Relaxed structures from a DFT study of Sc on Ti's site in TiO2 (P42/mnm)

They can include metastable forms and reference structures, such as a clean host or a free molecule. Learned potentials proposed many of the starting structures, and made any amorphous part.

A periodic cell (O52ScTi25, charge +1), relaxed in r2SCAN with forces of up to 0.19 eV/Å left:
78
Lattice="9.1927 0 -2.9531 0 4.5963 -8.8593 4.5963 9.1927 0" pbc="T T T"
O 10.066 7.664 -10.875
Ti 6.909 6.941 -10.352
O 8.375 9.98 -10.345
Ti 11.485 11.429 -10.318
O 10.093 12.878 -10.329
O 8.221 5.531 -10.185
Ti 4.695 4.579 -8.854
O 3.305 7.774 -8.861
O 10.583 10.52 -8.867
O 6.025 10.614 -8.862
O 7.838 12.348 -8.862
O 12.387 12.358 -8.866
Ti 9.21 4.668 -8.849
O 5.956 6.022 -8.84
O 10.653 6.009 -8.842
O 7.792 7.82 -8.846
Ti 4.671 9.178 -8.844
O 1.174 6.436 -8.695
Ti 9.032 9.31 -8.674
O 5.512 3.681 -7.383
O 3.693 5.429 -7.394
O 8.295 5.508 -7.387
Ti 6.904 6.874 -7.379
O 5.519 8.306 -7.358
O 10.057 8.305 -7.386
O 3.721 10.093 -7.387
O 12.915 10.109 -7.383
Ti 11.519 11.477 -7.401
Ti 6.86 11.612 -7.394
O 0.953 3.736 -7.316
Ti 2.578 6.883 -7.271
Ti 11.436 6.89 -7.314
O 8.247 10.105 -7.302
O 3.222 3.19 -5.885
O 7.761 3.204 -5.929
Ti 4.626 4.534 -5.857
Ti 9.182 4.522 -5.948
O 5.994 5.991 -5.913
O 10.569 6.009 -5.91
O 7.808 7.778 -5.897
O 3.192 7.87 -5.865
Ti 4.627 9.257 -5.9
O 5.998 10.612 -5.9
O 10.556 10.582 -5.927
Ti 9.261 9.148 -5.803
O 12.848 10.128 -4.568
O 10.119 3.726 -4.511
O 8.273 5.468 -4.458
Ti 6.878 6.938 -4.468
Ti 6.866 2.247 -4.442
Ti 2.288 2.26 -4.449
O 0.908 3.684 -4.427
O 5.489 3.696 -4.423
O 3.72 5.518 -4.436
Ti 11.513 6.845 -4.395
O 5.517 8.297 -4.446
O 10.093 8.274 -4.389
O 8.294 10.076 -4.407
Ti 9.121 4.641 -3.053
O 3.234 3.224 -2.965
O 7.734 3.183 -2.999
Ti 4.641 4.687 -2.955
O 7.839 7.754 -2.965
Sc 9.083 0.03 -2.94
O 1.437 1.423 -2.927
O 5.994 1.379 -2.937
O 10.589 5.896 -2.931
O 6.023 5.994 -2.947
O 12.315 7.731 -2.939
O 3.206 7.779 -2.929
Ti 4.615 9.195 -2.949
Ti 9.15 9.207 -2.893
Ti 2.4 2.434 -1.549
O 5.517 3.723 -1.482
O 3.707 5.493 -1.468
Ti 6.893 6.95 -1.482
O 5.582 8.323 -1.528
O 3.638 0.876 -1.434

A periodic cell (O52ScTi25, charge +1), relaxed in r2SCAN with forces of up to 0.17 eV/Å left:
78
Lattice="9.1927 0 -2.9531 0 4.5963 -8.8593 4.5963 9.1927 0" pbc="T T T"
O 7.473 5.446 -10.901
Ti 11.508 11.511 -10.371
O 10.109 8.313 -10.314
O 8.278 10.086 -10.296
O 10.081 12.859 -10.291
Ti 6.86 7.165 -10.23
O 10.53 6.008 -8.876
O 3.215 7.806 -8.854
O 10.604 10.599 -8.852
O 7.747 12.421 -8.852
O 12.398 12.435 -8.872
Ti 4.63 4.697 -8.848
O 1.43 6.055 -8.844
O 5.981 6.068 -8.824
O 7.874 7.77 -8.829
Ti 4.528 9.2 -8.821
Ti 9.213 9.279 -8.807
O 5.965 10.624 -8.839
Ti 9.337 4.435 -8.63
O 5.5 3.706 -7.401
O 3.7 5.492 -7.358
O 8.317 5.481 -7.374
Ti 2.276 6.874 -7.371
O 5.519 8.313 -7.402
O 10.113 8.319 -7.36
O 3.692 10.091 -7.36
O 8.303 10.103 -7.364
O 12.903 10.118 -7.429
Ti 11.505 11.478 -7.426
Ti 6.88 11.562 -7.373
O 0.89 3.712 -7.262
Ti 6.943 6.859 -7.318
O 3.222 3.184 -5.893
O 7.796 3.255 -5.932
Ti 4.608 4.519 -5.921
O 6.024 5.97 -5.899
O 10.593 5.989 -5.924
O 3.204 7.787 -5.9
O 7.806 7.811 -5.885
Ti 4.653 9.189 -5.927
Ti 9.249 9.196 -5.892
O 6.038 10.571 -5.873
O 10.609 10.631 -5.911
Ti 9.211 4.69 -5.777
O 12.895 10.161 -4.592
Ti 7.001 2.388 -4.516
O 3.69 5.494 -4.46
Ti 2.324 6.937 -4.459
O 5.504 8.274 -4.463
Ti 2.398 2.182 -4.391
O 5.484 3.654 -4.4
O 10.09 3.697 -4.412
O 8.302 5.521 -4.399
Ti 6.839 6.885 -4.414
Ti 11.493 6.873 -4.445
O 10.104 8.275 -4.427
O 8.424 10.129 -4.354
O 0.957 3.647 -4.333
O 1.454 1.371 -2.957
Ti 4.536 4.642 -2.996
O 5.995 5.969 -2.96
O 12.385 7.666 -2.978
O 3.189 7.786 -2.974
Ti 4.576 9.211 -2.984
O 3.198 3.208 -2.938
O 7.784 3.259 -2.949
Ti 9.213 4.599 -2.864
O 10.567 5.996 -2.942
O 7.807 7.762 -2.949
Ti 9.149 9.024 -2.902
O 6.278 1.209 -2.841
O 5.511 8.256 -1.614
O 3.741 0.914 -1.494
Ti 2.309 2.322 -1.47
O 5.449 3.733 -1.486
O 3.678 5.49 -1.487
Ti 6.832 6.891 -1.425
Sc 4.605 9.174 -0.053

A periodic cell (O128ScTi63, charge +1), relaxed in r2SCAN with forces of up to 0.17 eV/Å left:
192
Lattice="-9.1927 -9.1927 0 9.1927 -9.1927 0 0 -9.1927 11.8124" pbc="T T T"
O 1.399 -12.461 0.015
O -3.179 -12.412 0.004
O -5.978 -10.601 0.01
O -1.386 -10.631 0.005
O 3.188 -10.614 0.004
O 7.744 -10.617 0.009
Ti 0.002 -9.215 0.01
Ti 4.586 -9.212 0.016
Sc 9.12 -9.138 0.021
O -3.21 -7.803 0.003
O 1.391 -7.803 0.009
O 6.003 -7.825 0.006
O -1.396 -6 0.01
O 3.188 -6.001 0.009
Ti -4.553 -4.584 0.003
Ti 0.012 -4.596 0.028
Ti 4.569 -4.584 0.007
O -3.193 -3.205 0.009
O 1.37 -3.164 0.007
O 1.171 -16.52 0.18
O 0.881 -15.295 0.945
Ti -2.306 -16.068 1.471
O -3.715 -14.691 1.484
O -0.813 -12.993 1.47
O -5.499 -12.889 1.488
O 3.712 -12.891 1.477
Ti -2.285 -11.512 1.477
Ti 2.297 -11.524 1.484
Ti 6.916 -11.473 1.494
Ti -6.921 -11.439 1.486
O -3.671 -10.121 1.48
O 0.9 -10.118 1.478
O 5.487 -10.098 1.494
O -5.484 -8.349 1.467
O -0.908 -8.315 1.478
O 3.687 -8.303 1.477
Ti -2.288 -6.897 1.486
Ti 2.296 -6.91 1.479
O -3.692 -5.503 1.502
O 0.906 -5.494 1.481
O -0.905 -3.697 1.487
O -0.959 -17.438 1.64
Ti 2.593 -16.077 1.592
O -8.232 -10.055 1.569
Ti -4.606 -13.784 2.944
O 1.396 -12.473 2.937
O -3.208 -7.808 2.949
Ti 0.035 -18.326 2.98
O -3.236 -16.966 2.978
O 1.464 -16.961 2.966
O -1.405 -15.153 2.968
O 3.183 -15.108 3.011
Ti 4.653 -13.727 2.975
O -7.794 -12.392 2.966
O -3.171 -12.416 2.956
O 6.002 -12.374 2.97
O -5.964 -10.603 2.976
O -1.383 -10.634 2.954
O 3.181 -10.61 2.955
O 7.809 -10.592 2.97
Ti -4.575 -9.226 2.983
Ti 0.002 -9.212 2.955
Ti 4.593 -9.185 2.956
O 1.394 -7.802 2.951
O -1.395 -6.004 2.954
O 3.197 -6.003 2.953
Ti 0.01 -4.592 2.951
Ti -0.142 -13.688 3.142
O 3.699 -17.482 4.426
Ti -2.318 -16.091 4.44
O -3.695 -14.684 4.443
O 0.858 -14.69 4.436
O 5.495 -14.688 4.432
O -5.495 -12.889 4.436
O 3.708 -12.876 4.441
O 8.29 -12.884 4.422
Ti -6.9 -11.489 4.44
Ti -2.365 -11.451 4.443
Ti 2.298 -11.508 4.433
Ti 6.916 -11.461 4.441
O -3.7 -10.091 4.444
O 0.895 -10.118 4.422
O 5.495 -10.091 4.431
O -0.908 -8.307 4.416
O 3.681 -8.305 4.437
Ti -2.304 -6.902 4.428
Ti 2.307 -6.892 4.409
O 0.9 -5.499 4.422
O 0.909 -19.277 4.475
O -0.893 -17.463 4.469
Ti 2.243 -16.102 4.495
O -0.923 -12.866 4.509
O -1.408 -19.773 5.92
O 3.205 -19.78 5.914
Ti -0.016 -18.398 5.927
Ti 4.557 -18.355 5.939
O -3.207 -16.991 5.915
O 1.388 -16.975 5.934
O 5.981 -16.991 5.899
O -5.999 -15.192 5.902
O -1.399 -15.189 5.932
O 3.186 -15.186 5.926
Ti -4.598 -13.794 5.903
Ti 4.596 -13.792 5.923
O -7.792 -12.397 5.909
O -3.2 -12.381 5.913
O 1.396 -12.415 5.912
O 5.992 -12.384 5.91
O -1.407 -10.589 5.902
O 3.195 -10.603 5.9
Ti -0.011 -9.208 5.904
Ti 4.596 -9.21 5.897
O 1.393 -7.798 5.89
O -1.405 -5.993 5.89
Ti -0.013 -4.586 5.87
Ti 0.031 -13.841 6.022
O -0.904 -22.071 7.349
Ti -6.93 -16.117 7.332
Ti -2.323 -20.693 7.388
Ti 2.296 -20.689 7.387
O -3.708 -19.278 7.396
O 0.903 -19.283 7.398
O -5.511 -17.487 7.375
O -0.91 -17.493 7.411
O 3.678 -17.495 7.397
Ti -2.303 -16.093 7.394
Ti 2.324 -16.092 7.426
Ti 6.888 -16.083 7.371
O -8.297 -14.698 7.35
O -3.691 -14.684 7.387
O 0.906 -14.7 7.43
O 5.486 -14.686 7.382
O -5.489 -12.883 7.385
O -0.9 -12.893 7.401
O 3.687 -12.893 7.387
Ti -2.283 -11.464 7.385
Ti 2.291 -11.501 7.386
O -3.699 -10.086 7.386
O 0.908 -10.088 7.355
O -0.896 -8.282 7.352
Ti -0.001 -23.006 8.783
O 1.391 -21.581 8.848
Ti -4.64 -18.357 8.839
O 5.954 -16.979 8.83
O -5.969 -15.164 8.828
O 7.764 -15.163 8.831
Ti -4.539 -13.736 8.85
O 3.215 -10.599 8.846
O -3.204 -21.585 8.864
O -1.403 -19.798 8.868
O 3.198 -19.795 8.874
Ti -0.004 -18.395 8.875
Ti 4.606 -18.403 8.887
O -3.224 -16.983 8.876
O 1.396 -16.992 8.878
O -7.767 -16.948 8.868
O -1.392 -15.196 8.871
O 3.191 -15.193 8.876
Ti -0.009 -13.773 8.917
Ti 4.585 -13.785 8.882
O -3.193 -12.372 8.855
O 1.386 -12.386 8.87
O -1.382 -10.598 8.863
Ti 0.018 -9.167 8.856
O 0.92 -23.85 10.248
O 8.249 -17.435 10.2
Ti -6.794 -15.96 10.246
O -0.913 -22.096 10.295
O 3.698 -22.093 10.338
Ti -2.32 -20.668 10.329
Ti 2.297 -20.707 10.334
O -3.697 -19.288 10.324
O 0.898 -19.307 10.349
O 5.494 -19.292 10.339
O 3.693 -17.493 10.35
Ti -2.294 -16.085 10.34
Ti 6.864 -16.096 10.318
O -3.668 -14.673 10.324
O 5.461 -14.692 10.332
O 3.688 -12.883 10.342
Ti 2.274 -11.442 10.34
O 0.971 -10.03 10.28
O -5.555 -17.503 10.374
O -0.908 -17.502 10.351
Ti 2.295 -16.106 10.358
O 0.901 -14.683 10.357
O -0.91 -12.892 10.355
Ti -2.289 -11.482 10.352
Ti -0.058 -22.947 11.689
O -1.462 -24.367 11.778
Ti -4.541 -18.421 11.787
O -5.901 -15.217 11.804

A periodic cell (O52ScTi25, charge +1), relaxed in HSE06 with forces of up to 0.11 eV/Å left:
78
Lattice="9.1927 0 -2.9531 0 4.5963 -8.8593 4.5963 9.1927 0" pbc="T T T"
O 10.088 7.63 -10.901
Ti 6.915 6.947 -10.354
O 8.403 9.951 -10.34
Ti 11.489 11.423 -10.311
O 10.078 12.883 -10.324
O 8.234 5.528 -10.178
Ti 4.71 4.585 -8.853
O 3.306 7.772 -8.873
Ti 4.678 9.172 -8.85
O 10.589 10.527 -8.866
O 6.022 10.625 -8.863
O 12.369 12.348 -8.861
O 7.814 12.36 -8.863
Ti 9.223 4.692 -8.846
O 5.966 6.025 -8.838
O 10.656 6.014 -8.829
O 7.786 7.807 -8.841
O 1.191 6.437 -8.695
Ti 9.022 9.316 -8.658
O 5.498 3.687 -7.382
O 3.7 5.432 -7.397
O 8.302 5.502 -7.384
Ti 6.907 6.866 -7.376
O 5.512 8.315 -7.364
O 10.053 8.311 -7.375
O 3.725 10.082 -7.385
O 12.918 10.097 -7.388
Ti 11.523 11.489 -7.408
Ti 6.845 11.631 -7.402
O 0.94 3.74 -7.31
Ti 2.59 6.883 -7.275
Ti 11.423 6.894 -7.307
O 8.253 10.107 -7.313
O 3.21 3.187 -5.888
O 7.755 3.194 -5.929
Ti 9.182 4.501 -5.95
O 6.005 6.001 -5.91
O 10.582 6.012 -5.913
O 7.794 7.773 -5.892
O 3.19 7.859 -5.873
Ti 4.629 9.256 -5.909
O 6.004 10.611 -5.899
O 10.561 10.588 -5.919
Ti 4.616 4.524 -5.845
Ti 9.274 9.15 -5.789
O 12.855 10.124 -4.568
Ti 2.275 2.246 -4.454
O 10.115 3.725 -4.519
Ti 6.871 6.95 -4.473
Ti 6.865 2.237 -4.435
O 0.896 3.687 -4.423
O 5.484 3.704 -4.426
O 3.732 5.509 -4.432
O 8.286 5.456 -4.446
Ti 11.523 6.837 -4.394
O 5.509 8.302 -4.444
O 10.084 8.277 -4.396
O 8.3 10.073 -4.405
Ti 9.123 4.647 -3.059
O 3.227 3.216 -2.963
O 7.735 3.168 -2.996
Ti 4.649 4.709 -2.957
O 7.826 7.752 -2.955
Ti 4.596 9.202 -2.955
Sc 9.069 0.024 -2.936
O 1.445 1.426 -2.938
O 6.004 1.38 -2.936
O 10.601 5.898 -2.931
O 6.026 6.001 -2.942
O 12.304 7.723 -2.941
O 3.198 7.776 -2.927
Ti 9.146 9.205 -2.89
Ti 2.412 2.441 -1.565
O 5.52 3.732 -1.483
O 3.712 5.489 -1.473
Ti 6.865 6.984 -1.478
O 5.563 8.329 -1.534
O 3.659 0.875 -1.446

A periodic cell (O52ScTi25, charge +1), relaxed in DD-RSH-CAM with forces of up to 0.14 eV/Å left:
78
Lattice="9.1927 0 -2.9531 0 4.5963 -8.8593 4.5963 9.1927 0" pbc="T T T"
O 10.111 7.613 -10.914
Ti 6.914 6.94 -10.342
O 8.428 9.925 -10.337
Ti 11.476 11.416 -10.313
O 10.071 12.887 -10.319
O 8.238 5.532 -10.177
Ti 4.7 4.591 -8.856
O 3.31 7.769 -8.873
Ti 4.672 9.176 -8.851
O 10.578 10.531 -8.857
O 6.02 10.632 -8.862
O 12.356 12.341 -8.864
O 7.801 12.368 -8.86
Ti 9.23 4.695 -8.85
O 5.973 6.023 -8.832
O 10.666 6.017 -8.835
O 7.783 7.812 -8.829
O 1.215 6.426 -8.703
Ti 9.019 9.317 -8.655
O 5.495 3.693 -7.384
O 3.71 5.439 -7.39
O 8.305 5.5 -7.383
Ti 6.908 6.868 -7.367
O 5.509 8.319 -7.367
O 10.049 8.315 -7.371
O 3.725 10.082 -7.383
O 12.92 10.097 -7.393
Ti 11.516 11.491 -7.409
Ti 6.841 11.628 -7.398
O 0.935 3.737 -7.303
Ti 2.595 6.875 -7.282
Ti 11.432 6.904 -7.315
O 8.255 10.112 -7.313
Ti 9.177 4.512 -5.951
O 3.208 3.19 -5.889
O 7.759 3.191 -5.934
O 6.01 6.002 -5.903
O 10.589 6.012 -5.923
O 3.197 7.848 -5.885
O 7.791 7.774 -5.885
Ti 4.637 9.255 -5.912
O 6.006 10.62 -5.893
O 10.564 10.587 -5.911
Ti 4.617 4.525 -5.846
Ti 9.266 9.161 -5.795
O 12.853 10.122 -4.572
O 10.114 3.722 -4.526
Ti 6.87 6.947 -4.465
Ti 6.873 2.243 -4.436
Ti 2.281 2.256 -4.448
O 0.892 3.694 -4.424
O 5.483 3.706 -4.425
O 3.738 5.502 -4.425
O 8.292 5.451 -4.44
Ti 11.509 6.827 -4.401
O 5.509 8.307 -4.446
O 10.076 8.285 -4.4
O 8.304 10.073 -4.4
Ti 9.129 4.627 -3.063
O 3.224 3.216 -2.961
O 7.738 3.162 -2.99
Ti 4.656 4.699 -2.953
O 7.818 7.757 -2.951
Ti 4.589 9.211 -2.965
O 1.449 1.435 -2.94
O 6.009 1.382 -2.935
O 10.592 5.896 -2.94
O 6.026 6.004 -2.938
O 12.285 7.706 -2.942
O 3.193 7.774 -2.928
Ti 9.155 9.199 -2.892
Sc 13.647 9.202 -2.935
Ti 2.411 2.442 -1.566
O 3.668 0.884 -1.451
O 5.52 3.736 -1.476
O 3.716 5.488 -1.476
Ti 6.846 7.005 -1.477
O 5.55 8.328 -1.542
